Computed values

In$_{2}$GaAlO$_{6}$ (P$\bar{6}$m2, No. 187), ε_[0001] = +1.6%, uniaxial by DFT-PBE => strain energy per atom 1.605 meV atom⁻¹, uniaxial stress (+ tensile, − compressive) 3.213 GPa
WMoO$_{2}$S$_{2}$ (P$\bar{6}$m2, No. 187), P = 2 GPa by PBE+D3(BJ) => D(E) averaged from about 0.2 eV below to about 0.2 eV above E$_{F}$ 0.113 states/eV per atom
1T-hafnium diselenide by optB88-vdW => frequency of the lowest Γ-point optical mode (negative values denote imaginary frequencies) 91.45 cm-1
BaTiO$_{2}$S (Pm, No. 6) by DFT-PBE => compression modulus 54 GPa
CsFe2O3 (C2/m) by PBE+U => magnetization M 0.17 Bohr magnetons per atom
Ba5ScMn2O10 (I4/mmm) by PBE+U => largest local magnetic moment (spin contribution) 3.630 Bohr magnetons
rutile tin dioxide by PBE+D3 => atomic volume 12.8 Å3/atom [measured: volume = 11.92 Å³/atom (diffraction)]
PdNiSi2 (Pmn21), +2% biaxial strain in the (010) plane by DFT-PBE (remark: doubtful: it includes the strain energy of another functional's geometry) => strain energy per atom -7.243 meV atom⁻¹